Computed values

When LiNbO$_{3}$ (space group Cmcm) is calculated with DFT-PBE, the volume per atom is 14.3 A^3/atom. Measurements on LiNbO3 (R3c) find a volume of 10.63 Å³/atom (293 K, diffraction).

When Ge$_{4}$TiV (space group F222) is calculated with PET-MAD-S 1.6 (machine-learned potential), the volume per atom is 15.0 A^3/atom.

We ran PET-OMAD-S (machine-learned potential) on Zr2WMoN4 (space group Cm) (+0.5% biaxial strain in the (001) plane) and found that its volume per atom is 11.0 A^3/atom.

We ran DFT-PBE on YCo4C4 (space group P42/nmc) and found that its volume per atom is 9.2 A^3/atom.

We ran DFT-PBEsol on β-N$_{4}$Si$_{3}$ (space group P6$_{3}$/m) (-0.5% uniaxial strain along [0001]) and found that its volume per atom is 10.5 A^3/atom. Experiment gives unstrained N4Si3 (P63/m) a volume of 10.39 Å³/atom (150 K, diffraction).

We ran DFT-r2SCAN on S$_{3}$Se$_{2}$Zn$_{5}$ (space group I$\bar{4}$m2) and found that its volume per atom is 20.8 A^3/atom.

We ran SevenNet-l3i5 (machine-learned potential) on LiAg2 (space group P2/m) (+1% uniaxial strain along [010]) and found that its volume per atom is 16.8 A^3/atom.

When Al$_{2}$GaInO$_{6}$ (space group P$\bar{3}$m1) (-0.8% biaxial strain in the (0001) plane) is calculated with DFT-PBE, the volume per atom is 10.5 A^3/atom.

When N$_{6}$Nb$_{5}$V (space group P$\bar{6}$m2) is calculated with DFT-PBE, the volume per atom is 10.4 A^3/atom.

When AlCoNbRu (space group P4mm) (+1% uniaxial strain along [001]) is calculated with DFT-PBE, the volume per atom is 14.1 A^3/atom.

When Ge7Si (space group Cmm2) is calculated with MS2, the volume per atom is 22.5 A^3/atom.

When IrNi (space group R$\bar{3}$m) is calculated with DFT-PBEsol, the volume per atom is 12.5 A^3/atom.

We ran MACE-MPA-0 (machine-learned potential) on zinc-blende SiSn and found that its volume per atom is 27.3 A^3/atom.

We ran DFT-PBE on LuO$_{3}$Y (space group P3m1) and found that its volume per atom is 13.4 A^3/atom.

We ran DFT-PBEsol on Co$_{4}$HfSi$_{4}$Zr (space group C2/m) and found that its volume per atom is 13.1 A^3/atom.

When Pt$_{2}$Si$_{3}$ (space group P6$_{3}$/mmc) (-0.75% biaxial strain in the (0001) plane) is calculated with revPBE, the volume per atom is 16.2 A^3/atom.

We ran rev-vdW-DF2 on Bi$_{4}$GeTe$_{7}$ (space group P$\bar{3}$m1) (-0.5% uniaxial strain along [0001]) and found that its volume per atom is 33.3 A^3/atom.

When Co$_{2}$Hf$_{3}$Si$_{3}$ (space group Cmcm) (+1% biaxial strain in the (001) plane) is calculated with PET-MAD-S 1.6 (machine-learned potential), the volume per atom is 15.2 A^3/atom.

We ran PET-OMat-S (machine-learned potential) on In (space group I4$_{1}$/amd) and found that its volume per atom is 28.6 A^3/atom. As measured, In (I4/mmm) has a volume of 25.49 Å³/atom (diffraction).

We ran DFT (LDA) on BC2N (space group P2221) (+1% uniaxial strain along [001]) and found that its volume per atom is 5.7 A^3/atom.

We ran DFT-PBEsol on AlGa$_{4}$In$_{2}$ScSe$_{12}$ (space group P1) (-1.5% biaxial strain in the (010) plane) and found that its volume per atom is 23.4 A^3/atom.

When ScMo2Cr (space group P2/m) (+2% biaxial strain in the (100) plane) is calculated with MACE-MPA-0 (machine-learned potential), the volume per atom is 15.9 A^3/atom.

We ran DFT-PBEsol on BaSnSTe (space group Pmm2) and found that its volume per atom is 33.1 A^3/atom.

We ran PET-OMat-S (machine-learned potential) on Co2B (space group I4/mcm) and found that its volume per atom is 8.7 A^3/atom. When it is measured, the volume is 8.85 Å³/atom (diffraction).